Computed values

1. In2WN4 [I-42d]: r²SCAN volume 15.2 Å³ per atom
2. TiWSn4 [F222]: r²SCAN volume 21.3 Å³ per atom
3. calcium hafnium arsenide Ca₄HfAs₄ [P2₁2₁2₁]: r2SCAN+rVV10 volume 25.2 Å³ per atom
4. Nb₂SiO₅ [P1̄]: r2SCAN+rVV10 volume 11.7 Å³ per atom
5. titanium manganese silicide TiMnSi₄ [F222]: r²SCAN volume 12.8 Å³ per atom
6. cobalt germanide Co₇Ge [Im3̄m]: r²SCAN volume 11.3 Å³ per atom
7. gallium ruthenium oxide Ga₂RuO₆ [P2₁/c]: r²SCAN volume 11.1 Å³ per atom
8. witherite (BaCO3) [Pnma]: r²SCAN volume 15.5 Å³ per atom [experiment: volume 15.22 Å³/atom (diffraction)]
9. BaMo2O7 [P21/c]: r²SCAN volume 15.2 Å³ per atom
10. barium gallium carbide BaGa₄C₅ [Cmcm]: r2SCAN+rVV10 volume 15.7 Å³ per atom
11. IrWSe5 [P-3m1]: r2SCAN+rVV10 volume 20.8 Å³ per atom
12. orthorhombic tungsten dioxide [Pnma]: r²SCAN volume 10.9 Å³ per atom [experiment: WO2 (P21/c): volume 11.09 Å³/atom (diffraction)]
13. silver niobate (AgNbO₃) [C2/m]: r²SCAN volume 14.9 Å³ per atom [experiment: AgNbO3 (Pbcm): volume 12.15 Å³/atom (292 K, diffraction)]
14. magnesium titanium oxide MgTi₃O₄ [C2/m]: r2SCAN+U volume 10.7 Å³ per atom
15. Ba3Fe2ZrTi2Ge2N6 [P4/nmm]: PBEsol volume 15.5 Å³ per atom
16. tin diselenide (SnSe₂) [C2/m], no spin: r2SCAN+rVV10 volume 34.0 Å³ per atom [experiment: SnSe2 (P-3m1): volume 25.74 Å³/atom (diffraction)]
17. GeAs₂Se₅ [P1]: r2SCAN+rVV10 volume 26.4 Å³ per atom
18. tungsten telluride WTe [P6₃/m]: r²SCAN volume 29.0 Å³ per atom
19. Mn4Si7 [P-4c2], no spin: r²SCAN volume 12.1 Å³ per atom [experiment: Mn4Si7 (P-4c2): volume 12.16 Å³/atom (diffraction)]
20. MnCo2B [Immm]: r²SCAN volume 9.8 Å³ per atom
21. gold titanium oxide AuTiO₃ [Cmmm]: HSE06 volume 11.7 Å³ per atom
22. MgZrSe3 [R-3]: r2SCAN+rVV10 volume 24.0 Å³ per atom
23. Ca₂CuIn intermetallic [Cmcm]: r²SCAN volume 26.7 Å³ per atom
24. GeTeSe₄ [Cmcm]: r2SCAN+rVV10 volume 26.8 Å³ per atom
25. scandium indium nitride Sc₄InN₅ [I4/mmm]: r²SCAN volume 13.2 Å³ per atom
26. yttrium nickel hafnium nitride Y₃NiHfN₅ [C2/m]: r²SCAN volume 12.7 Å³ per atom
27. tungsten iron boride WFeB [Pnma]: r²SCAN volume 10.4 Å³ per atom
28. gadolinium iridium oxide Gd₂IrO₅ [Pnma]: r²SCAN volume 14.1 Å³ per atom
29. platinum selenide Pt₃Se₂ [Pnnm]: r2SCAN+rVV10 volume 18.3 Å³ per atom
30. Mn₂FeGa intermetallic [Cmcm]: r²SCAN volume 13.2 Å³ per atom
31. Fe₂MnGa intermetallic [P4/mmm]: r²SCAN volume 12.6 Å³ per atom
32. MnAl₂Sn intermetallic [P4₂/mnm], no spin: r²SCAN volume 17.6 Å³ per atom